## rhombohedral AlF6K2Li (R-3m)
PET-MAD corrected by r²SCAN, by classical dynamics results
remark: an upper limit
log₁₀ D*_F (800 K, perfect crystal, MD with DFT-corrected potential, value or upper limit): -8.38 cm²/s
base-10 logarithm of the partial ionic conductivity of fluorine at 800 K with no defects introduced (value or upper bound): -3.36 log₁₀ of S/cm

## cubic CdRh2Se4 (Fd-3m)
r2SCAN results
D_calc: 6.88 g cm⁻³
E_hull (compound itself excluded from the hull): -1 meV per atom
cohesive energy (E_coh): 3.73 eV per atom

## wurtzite LaN (P6_3mc)
HSE06 results
computed Eg (direct): 2.34 eV

## half-Heusler AuLuSn (1 0 0)
r²SCAN+rVV10 results
specific surface energy: 1.51 J m⁻²

## tetragonal Gd2Sb (I4/mmm)
r²SCAN+rVV10 results
D_calc: 8.39 g cm⁻³
E_hull (compound itself excluded from the hull): -20 meV per atom
cohesive energy (E_coh): 4.81 eV per atom
density of states at the Fermi energy: 0.47 per eV per atom

## orthorhombic AsLa2Ni2 (Cmcm)
r²SCAN+rVV10 results
maximum on-site magnetic moment: 0.14 μ_B
magnetisation μ0M: 0.06 T
absolute spin polarisation at the Fermi level: 4 %
magnetic energy difference ΔE = E_other − EFM (lowest-energy other order): 13 meV per magnetic atom

## GaSb, doped with 10^19.33 cm⁻³ Zn, grown at 700 °C with anion share 1
HSE (33% exact exchange) defect energies in mass action results
common logarithm of the number of holes per cubic centimeter: 19.33
log₁₀ of the concentration of compensating charges in cm⁻³: 16.86
dopant supersaturation: -0.651 eV

## Pb3ZnSnGe4O14 (P1)
r²SCAN+U, scaled to measurement results
Mn²⁺ luminescence energy from r2SCAN+U: 1.70 eV

## LiCl (Fm-3m)
HSE06+D3 results
computed Eg (direct): 8.23 eV
D_calc: 2.26 g cm⁻³
observed: band gap 9.4 eV, density 2.068 g/cm³ (rock salt, 295 K, X-ray density)

## Au2Pb (Fd-3m)
r2SCAN results
D_calc: 15.35 g cm⁻³
E_hull (compound itself excluded from the hull): 14 meV per atom
cohesive energy (E_coh): 3.28 eV per atom
density of states at the Fermi energy: 0.18 per eV per atom

## Pb2LaO3I (P4/nmm)
HSE06+D3 results
V/N: 21.2 Å³/atom

## tetragonal CN2Sr (I4/mcm)
r2SCAN results
D_calc: 3.80 g cm⁻³
E_hull (compound itself excluded from the hull): 30 meV per atom
cohesive energy (E_coh): 5.70 eV per atom

## ThNi (Pnma)
r2SCAN results
V/N: 21.4 Å³/atom
observed: volume 21.84 Å³/atom (diffraction)

## KNaZnO2 (C2/c)
HSE06 results
computed Eg (direct): 3.45 eV

## Pd(100)|MgO|NiO|MgO at +0.5% strain
VASP (PBE+U) results
electronic work function φ: 3.37 eV
ordering energy (ΔE_ord): 75.4 meV
ideal work of separation: 0.695 J m⁻²

## Rb2Pt3S4 (Fmmm)
r2SCAN results
D_calc: 6.42 g cm⁻³
E_hull (compound itself excluded from the hull): -2 meV per atom
cohesive energy (E_coh): 4.23 eV per atom

## thortveitite-type As2Ca2O7
r2SCAN results
V/N: 14.4 Å³/atom

## Cl–Si–(μ-O)–Si(O)–H dimer configuration with +1.2% applied strain
Quantum ESPRESSO (PBE, equivalent core) results
O 1s binding energy shift: -0.47 eV
Si(2p) core-electron binding energy shift at the left atom: 1.73 eV

## cubic HfO6SiSr2 (Fm-3m)
r²SCAN+rVV10 results
D_calc: 6.90 g cm⁻³
E_hull (compound itself excluded from the hull): 52 meV per atom
cohesive energy (E_coh): 6.71 eV per atom

## tetragonal As3Eu2Pd4 (0 0 1) (I-4m2)
RPBE results
RPBE adsorption energy of CH3: 0.94 eV
energy of carbon adsorption with the revised Perdew–Burke–Ernzerhof (RPBE) functional: 3.77 eV
energy of adsorption of C minus that of CH3 using the Hammer–Hansen–Nørskov revised PBE (RPBE) functional: 2.83 eV

## TlCu3Se2 (C2/m)
HSE06 results
formation enthalpy: -0.32 eV per atom

## B-doped SiGe (7% Ge, [B] = 10^18.55 cm⁻³) grown at 900 °C
VASP (PBEsol with hybrid band edges) results
common logarithm of the number of holes per cubic centimeter: 18.55
acceptor ionisation energy: 0.0260 eV
dopant supersaturation: -0.302 eV

## TbNi3CuZn (R3m)
PBEsol results
V/N: 13.4 Å³/atom

## KTa3N5 (Cmcm)
PBE results
D_calc: 9.59 g cm⁻³
cohesive energy (E_coh): 6.55 eV per atom
density of states at the Fermi energy: 0.35 per eV per atom